First-principles data

When Fe9Al2Si [P-3m1] is calculated with r2SCAN, the transverse wave speed c_T in a polycrystalline solid is 3.261 km s⁻¹ and the θ_D from elastic constants is 475.8 K.
We ran PBEsol on SnCu2SbBi2 [Cm] and found that its ρ_calc is 9.083 g/cm3, its mean NN distance is 2.724 Å, its lattice constant a is 7.551 Å, its b is 4.373 Å, its c is 9.070 Å and its lattice angle β of the conventional cell is 106.5 deg.
When Cs2LiRhF6 [Fm-3m] is calculated with HSE06, the formation energy is -2.54 eV per atom.
We ran rVV10 on Hf4NbVSe6Te6 [P1] and found that its formation energy is -0.82 eV per atom.
We ran r²SCAN+rVV10 on CoSi4O10 [P4/ncc] and found that its magnetic moment per atom is 0.20 μB per atom.
When Ga3Al2N4P [Cm] is calculated with r2SCAN, the directional harmonic mean hole mass ⟨1/m_h*⟩⁻¹ is 0.388 m₀.
We ran r2SCAN on Zr6B3N2 [C2/m] and found that its average B-site bond length (6 nearest neighbors) is 2.398 Å.
When NiPtCo6 [P4/nmm] is calculated with EAM (force field), the bulk modulus B_0 is 183 GPa.
When LaCo [P63/mmc] ((0001)-plane biaxial strain: +1%) is calculated with PBEsol, the orbital magnetic moment of the most magnetic element is 0.028 μ_B, the strain energy is 1.507 meV/atom and the average in-plane stress (tensile positive) is 1.287 GPa.
We ran SCAN+rVV10 on SnGe5Se5Te [P2/m] (remark: doubtful: it includes the strain energy of another functional's geometry) and found that its formation energy is -0.18 eV per atom.
We ran SCAN+rVV10 on Cs2GeClBr3 [Immm] ((001)-plane biaxial strain: -3%) and found that its electron band mass is 0.13 m₀.
When Rb2Ag2HfS4 [C222] is calculated with PBEsol, the calculated lowest direct band-gap energy E_dir is 2.227 eV.
We ran LC-ωPBE on Hf2Sn3S2Se8 [P3m1] and found that its calculated bandgap is 5.93 eV.
When Ti3Co3RhAl [C2221] is calculated with r2SCAN, the formation energy is -0.62 eV per atom.
We ran r2SCAN on Mg3PN3 [P63/mmc] (at a pressure of 4.5 GPa) and found that its lattice constant a is 3.467 Å, its c is 16.73 Å, its ρ_calc is 2.783 g/cm3, its mean NN distance is 1.847 Å, its min. N–1NN distance is 1.623 Å and its longest center-to-vertex distance in the N coordination polyhedron is 2.028 Å.
We ran SOGGA on BaSr2Ag3O6 [C2/m] and found that its near-Fermi-level density of states (DOS, window half-width ≈ 0.4 eV) is 0.170 states/eV per atom.
We ran MACE-MPA-0 (machine-learned potential) on RbZn4P3 [R-3m] (fixed KZn4P3 cell) and found that its G_H is 23.49 GPa, its Young's modulus (Voigt–Reuss–Hill average) is 61.11 GPa, its stiffness matrix element C11 is 98.22 GPa, its stiffness matrix element C12 is 44.57 GPa, its stiffness matrix element C13 is 29.18 GPa and its stiffness matrix element C33 is 69.88 GPa.
We ran r²SCAN+D3(BJ) on C2N2O6S2 [C2/c] (at 6 GPa) and found that its electron band mass is 2.74 m₀.
When VMnAl2 [P4/mmm] is calculated with r2SCAN (remark: doubtful; without LO-TO splitting), the ω_max(Γ) is 331 cm-1.
We ran LDA on Cr3Co [Pm-3n] and found that its magnetic moment per atom is 0.15 μB per atom.
When FeCoPd6 [P4/mmm] ((001)-plane biaxial strain: -0.75%) is calculated with PET-OMat-S (machine-learned potential), the strain energy is 0.865 meV/atom and the average in-plane stress (tensile positive) is -1.285 GPa.
When MgCdScN [R3m] is calculated with HSE06, the calculated bandgap is 0.00 eV.
We ran LDA on ZrCuAl [Imma] (remark: doubtful: it includes the strain energy of another functional's geometry) and found that its formation energy is -0.41 eV per atom.
We ran rMS-RPBEl on Sr4Ti3O10 [I4/mmm] (at 3 GPa) and found that its calculated lowest direct band-gap energy E_dir is 2.549 eV.
When Sc4Ir2Zn [R-3m] is calculated with PET-OMAD-S (machine-learned potential), the formation energy is -0.73 eV per atom.
When Ni2In-type SrF2 [P63/mmc] (at 6 GPa) is calculated with LDA, the volume per atom is 12.2 Å³/atom. In the lab, SrF2 (Fm-3m) at ambient pressure shows a volume of 16.26 Å³/atom (diffraction).
When Sn2ZnN [P63/mmc] is calculated with PBEsol, the volume per atom is 17.7 Å³/atom.
When AlTi4W5 [P4/mmm] is calculated with r2SCAN, the formation energy is 0.10 eV per atom.
When W5MoN6 [P3m1] is calculated with PBEsol, the near-Fermi-level density of states (DOS, window half-width ≈ 0.4 eV) is 0.662 states/eV per atom.
We ran r2SCAN on Rh8Au [I4/mmm] ((001)-plane biaxial strain: -2%) and found that its strain perpendicular to the (001) plane is 1.979 %.
We ran PBEsol on Ag3PS4 [Pmn21] (-2.4% uniaxial deformation along [010]) and found that its calculated lowest direct band-gap energy E_dir is 1.036 eV. As measured, unstrained Ag3PS4 (Pmn21) has a band gap of 2.43 eV (powder, diffuse reflectance).
When VPt2S6 [R-3] (magnetic moments reversed on every other (0001) plane) is calculated with r²SCAN+rVV10, the magnetic moment per atom is 0.00 μB per atom.